1. CsK3Au2As2 in Pm: GGA-PBEsol (remark: doubtful) εs 13.6
2. 8H-silicon carbide: HISS computed Eg (direct) 4.459 eV; vs observed: SiC (cubic, F-43m): smallest direct gap 6.0 eV (300 K)
3. Ge₇C in Amm2: r2SCAN+D3(BJ) cell volume per atom 19.8 Å^3/atom
4. ordered AlP₀.₇₅Sb₀.₂₅ in I4̄2m: N12 ΔEf -0.34 eV per atom
5. RbGaGeBr6 in P312: GGA-PBEsol mean clamped-ion dielectric constant 3.747, long-wavelength index of refraction (isotropic average) 1.936
6. Sc3VRu4 in P4/mmm: r²SCAN unit-cell edge length a 3.120 Å, c lattice constant 12.74 Å, crystal density 7.904 g/cm³, ⟨dNN⟩ 2.678 Å
7. Mg₃Zn₃S₂Te₃Se in Cm, -2% uniaxial strain parallel to [010]: PET-OMat-S (machine-learned potential) cell volume per atom 26.9 Å^3/atom
8. La2PtGe in Amm2: r²SCAN electron-phonon coupling strength λ 0.318, electron mean free path λ (300 K) 6.870 nm
9. MgBe₄SSe₄ in I4̄m2: GGA-PBEsol cell volume per atom 17.9 Å^3/atom
10. AgAuCuTaTe₄ in P222: PET-MAD-S 1.6 (machine-learned potential) shear modulus (VRH average) 13.83 GPa, VRH-averaged elastic modulus E 35.56 GPa, Poisson's ratio (Hill) 0.285, longitudinal acoustic velocity (polycrystalline average) 2.514 km/s, S-wave velocity of the polycrystalline material 1.378 km/s, ΘD (elastic) 146.9 K
11. GeNb3C3Sn in Amm2: r²SCAN ΘD (elastic) 322.9 K
12. Hf₃Ag₂AuZn₆ in Immm: WC density of states N(E) averaged over approximately EF ± 0.4 eV 0.414 states/eV per atom
13. LaSc2Ga3 in P4/mmm: SG4 density of states N(E) averaged over approximately EF ± 0.4 eV 0.575 states/eV per atom
14. Nb₃Ga₂ in P4/mbm: HSE cell volume per atom 16.6 Å^3/atom; vs observed: volume 16.77 Å³/atom (diffraction)
15. CoAlGe in P4/nmm, +2% biaxial strain in the (110) plane, other dimensions held: r²SCAN softest optical mode frequency at q = 0 (negative if unstable) 139.0 cm⁻¹
16. CuPt₃ in P4/mmm: r²SCAN (remark: doubtful) resistivity ρ at 300 K 12.6 uOhm cm